Calculated properties

formula & space group & system & theory & result & experiment \\
\hline
TaNb$_3$C$_2$N$_2$ & Pmm2, #25 & oxygen substituting for nitrogen (next to 6 Nb), 25% O & r²SCAN & lattice constant a 2.875 Å; lattice constant b 6.007 Å; lattice constant c 5.179 Å; mean distance from the doped site to its 6 nearest neighbours 2.280 Å; change in volume per atom 0.092 % & - \\
CaAl2Si2-type BaCd$_2$As$_2$ & P$\bar{3}$m1, #164 & (10$\bar{1}$1) surface plane, 7.1 Å film & HSE06 & theoretical smallest direct gap 1.388 eV & bulk BaCd2As2 (P-3m1): band gap 0.73 eV (powder, photoluminescence) \\
Ta$_2$WRu & P4/mmm, #123 & (110) surface plane, 9.0 Å film & r2SCAN+SOC & density of states within about 0.2 eV of the Fermi level 0.795 states/eV per atom & - \\
ordered NiGe$_{0.5}$Si$_{0.5}$ & Pmc2$_1$, #26 & - & MACE-MPA-0 (machine-learned potential) & bulk modulus 148 GPa & - \\